Computed values

EAM (force field) run on Fe6CoNi (space group P-6m2) (remark: without LO-TO splitting) finished: highest zone-center phonon frequency = 274 cm-1
PBEsol+SOC run on TaTiCo6 (space group I4mm) finished: net magnetic moment = 0.58 μB/atom
r2SCAN meta-GGA run on Zn2Al (space group C2/c), on the lattice of Ag2Al finished: mean distance to the nearest neighbour = 2.804 Å, mean distance from the Zn site to its 12 nearest neighbours = 2.855 Å
WC run on PdAl6 (space group P4/mmm) finished: density of states within about 0.2 eV of the Fermi level = 0.414 states/eV per atom
DFT (PBEsol) run on KHg4Bi3 (space group P4/mmm), biaxial ε∥ = -4.5%, (001) plane (remark: doubtful) finished: density of states within about 0.2 eV of the Fermi level = 0.526 states/eV per atom
MACE-MPA-0 (machine-learned potential) run on Fe5Pt4Mn (space group Pmmm) finished: volume = 13.7 Å³/atom
DFT (PBEsol) run on tetraindium triselenide (space group Pnnm), [010]–[001] shear strain: +5.4% finished: energy relative to the unstrained cell = 7.207 meV/atom, shear stress = 1.571 GPa
HSE06+D3 run on C2H12F6N6Ti (space group C2/m), under biaxial strain of +2.4% in the (001) plane, other dimensions fixed finished: theoretical band gap = 4.76 eV
r2SCAN meta-GGA run on SnGe5Se5Te (space group P3m1) finished: mean electron effective mass = 0.26 m_e
TASK run on Mg4ZnHgAs4 (space group P3m1), ε = -4.5% along [0001], all other strain components zero finished: theoretical band gap = 1.04 eV
r2SCAN meta-GGA run on MgLi2SiS4 (space group I-42m), keeping the MgLi2SiSe4 lattice finished: median energy of the optical transitions = 7.423 eV
HISS run on CaCdZnSi2 (space group I-4m2) finished: theoretical band gap = 0.00 eV
PBEsol+DMFT run on MnFe2B4 (space group Immm) finished: largest lasting moment of a d shell in the paramagnet = 1.059 μB, largest instantaneous moment of a d shell = 2.133 μB, mass enhancement of the quasiparticles = 2.759
SOGGA run on Mn3Fe3Co2Ni2 (space group P4mm), biaxial ε∥ = -0.75%, (001) plane (remark: doubtful) finished: net magnetic moment = 0.78 μB/atom
DFT (PBEsol) run on Pb5Mg2Se2Te5 (space group R3m), under biaxial strain of +1.5% in the (0001) plane, other dimensions fixed finished: energy relative to the unstrained cell = 4.308 meV/atom, mean in-plane stress, positive in tension = 1.519 GPa
HSEsol run on ZrHf3Si3Ge (space group Pm), on the lattice of ZrTi3Si3Ge finished: theoretical band gap = 0.00 eV
MS-PBEl run on CsRbSb2O5 (space group P1) (remark: doubtful) finished: mean electron effective mass = 1.90 m_e
rVV10 run on Fe7Ni2 (space group P-3m1), biaxial ε∥ = +2.4%, (0001) plane finished: net magnetic moment = 2.18 μB/atom
rev-vdW-DF2 run on H3PS4 (space group Cm) finished: volume = 19.7 Å³/atom
MS1 run on Al6NP4As (space group P3m1) finished: median energy of the optical transitions = 5.527 eV
DFT-LDA run on AlAsS2 (space group P2/c), pressure: 3 GPa finished: density of states within about 0.2 eV of the Fermi level = 0.160 states/eV per atom
PET-OMat-S (machine-learned potential) run on TlHBr2 (space group I4/mcm) finished: elastic constant C44 = 4.75 GPa, Poisson's ratio (Hill average) = 0.311, longitudinal speed of sound in a polycrystal = 2.042 km/s, transverse speed of sound in a polycrystal = 1.070 km/s, elastic Debye temperature = 115.0 K
MACE-MPA-0 (machine-learned potential) run on Hf2SiNi4Ge4 (space group Immm) finished: volume = 15.0 Å³/atom
DFT (PBEsol) run on MgCd2Zn2O5 (space group C222) finished: median energy of the optical transitions = 4.341 eV, energy relative to the I-4m2 order = -2.067 meV/atom
r2SCAN+rVV10 run on C8H9NO (space group P-1) finished: theoretical smallest direct gap = 3.724 eV
MN12-SX run on AgCu (space group P4/mmm), ε = +2% along [100], all other strain components zero finished: theoretical band gap = 0.00 eV
DFT (PBEsol) run on MgYNO (space group Pca2_1) (remark: doubtful) finished: hole mass (harmonic mean over directions) = 0.422 m_e
DFT (PBEsol) run on Pt7NiGe4 (space group C2/m) finished: density of states within about 0.4 eV of the Fermi level = 0.347 states/eV per atom
HSE06 hybrid DFT run on Ti2Si5C7 (space group R3m), under biaxial strain of -2.25% in the (0001) plane, other dimensions fixed finished: theoretical band gap = 1.61 eV
DSH run on vacancy-ordered double perovskite cesium hexachloroplatinate, under uniaxial strain of +0.8% in the [110] direction finished: theoretical smallest direct gap = 5.147 eV; vs expt.: unstrained Cs2PtCl6 (Fm-3m): optical gap 2.16 eV (powder)
DFT (PBEsol) run on NdMg2La (space group Fm-3m) (remark: not the ground state) finished: density = 4.694 g/cm³, mean distance to the nearest neighbour = 3.365 Å, lattice constant a = 7.772 Å, mean distance from the Nd site to its 8 nearest neighbours = 3.365 Å
BEEF-vdW run on PtPd2Zn6 (space group C2/m), under biaxial strain of -2.25% in the (001) plane, other dimensions fixed finished: density of states within about 0.2 eV of the Fermi level = 0.252 states/eV per atom